First-principles data

With PBE0@PBE, we obtain for a neutral O self-interstitial in HfSiO4 (Cmmm) (calculated in a cell of 24 atoms) a calculated largest E_g near the Fermi energy of 4.659 eV and a calculated E_LUMO − E_HOMO of 4.659 eV. As measured, undoped HfSiO4 (amorphous) has a band gap of 6.0 eV.
With DFT (r2SCAN), we obtain for a neutral S vacancy (site 1 of 4) in W3MoS8 (Pmm2) (calculated in a cell of 24 atoms) a calculated largest E_g near the Fermi energy of 0.527 eV and a calculated E_LUMO − E_HOMO of 0.527 eV. Experiment gives Mo0.25W0.75S2 (alloy, P63/mmc) an optical gap of 1.9 eV (1 layer, reflectance contrast at room temperature).